Calculations on a (211) slab of Pd$_{2}$Pt$_{3}$Al$_{2}$ (Ibam) with r2SCAN meta-GGA yield a work function of 4.8 eV.
Calculations on a (211) slab of SnGe$_{3}$ (P$\bar{4}$m2) with r2SCAN meta-GGA yield a specific surface energy of 0.9 J/m2.
Calculations on VNi3 (Pmmn) with r2SCAN meta-GGA yield a formation energy from the elements of -0.2 eV/atom.
Calculations on GdPd15Se31Cl (P1) with r2SCAN+rVV10 yield a formation energy from the elements of -0.4 eV/atom.
Calculations on La$_{8}$Bi$_{7}$IO$_{32}$ (P1) (spin polarization neglected) with r2SCAN meta-GGA yield a theoretical band gap E$_{g}$ of 0.9 eV.
Calculations on a (11$\bar{1}$) slab of InVO$_{4}$-V with r2SCAN+rVV10 yield a specific surface energy of 1.0 J/m2.
With r2SCAN+rVV10, we obtain for Cs$_{2}$TeF$_{4}$ (P4/mmm) a cell volume per atom of 26 Å³/atom.
Calculations on La$_{4}$Zn$_{3}$O$_{9}$ (Pnma) with r2SCAN meta-GGA yield a density of 6.68 g/cm3, a formation energy ΔE$_{cp}$ relative to the most competing phases of 55 meV/atom and an E$_{coh}$ of 5.72 eV/atom.
In experiments on PtO2 (Pa-3), the bulk modulus is 314 GPa. Calculations on beta-PtO2 (Pnnm) with r2SCAN meta-GGA yield a compression modulus of 237 GPa.
With r2SCAN+rVV10, we obtain for RhBi6 (R-3m) a density of 10.29 g/cm3, a formation energy ΔE$_{cp}$ relative to the most competing phases of 98 meV/atom, an E$_{coh}$ of 3.02 eV/atom and a DOS at the Fermi level of 0.34 per eV per atom.
Calculations on KZr$_{2}$N$_{3}$ (P$\bar{3}$m1) (temperature: 300, doping: 20) with r2SCAN's bands with HSE06's correction to the gap (with spin-orbit coupling) yield a theoretical bandgap including spin-orbit coupling (negative if the bands overlap) of 2.64 eV.
Calculations on the (101) surface of YCu6Ga6 (Immm) with r2SCAN meta-GGA (remark: on the YCu2Ga2 side of (101), N next to Y, H to Cu and Y) yield a DFT-r2SCAN reaction barrier for NH$_{3}$ dissociation from the adsorbed molecular precursor of 1.06 eV and a r2SCAN transition-state energy for NH$_{3}$ dissociation of -0.07 eV.